Al2Ga2P2AsSb (Pmm2) by PBEsol+D3(BJ)-ATM+SOC -> volume 22 Å³/atom
AlGa3NSb3 (Pm, monoclinic) by DFT (PBEsol) -> volume 23 Å³/atom
KFrBr2 (R-3m, rhombohedral) by r2SCAN meta-GGA -> volume 43 Å³/atom
HP-Bi2O3 (P31c) by r2SCAN meta-GGA -> volume 16 Å³/atom; vs expt.: Bi2O3 (P-421c): volume 16.91 Å³/atom (diffraction)
Au4Pd4Ge (I4/mmm, tetragonal) by DFT (PBEsol) -> volume 16 Å³/atom
Ca2AsP3N8 (P1, triclinic) by r2SCAN meta-GGA -> volume 12 Å³/atom
ordered Cd0.5Hg0.5Te (R3m, rhombohedral) by vdW-DF2 -> volume 41 Å³/atom
ZnTiZr (I4mm, tetragonal) by r2SCAN meta-GGA -> volume 18 Å³/atom
GaCd2CuO4 (I-42m, tetragonal) by r2SCAN meta-GGA -> volume 14 Å³/atom
ScCaAgF6 (P3, trigonal) by r2SCAN meta-GGA -> volume 12 Å³/atom
InAuTe2 (I-42d, tetragonal) by MS1 -> volume 33 Å³/atom
ordered Cs0.2Rb0.8Cl (Immm, orthorhombic) by r2SCAN meta-GGA -> volume 38 Å³/atom
calcium orthovanadate (Ca3V2O8) (C2/m, monoclinic) by N12 -> volume 13 Å³/atom
cesium orthovanadate (Cs3VO4) (Imm2, orthorhombic) by DFT (PBEsol) -> volume 23 Å³/atom
LaPdNiP2 (I-4m2) by MACE-MPA-0 (machine-learned potential) -> volume 17 Å³/atom
IrRu5CrTi (Amm2, orthorhombic), at 4 GPa by r2SCAN meta-GGA -> volume 13 Å³/atom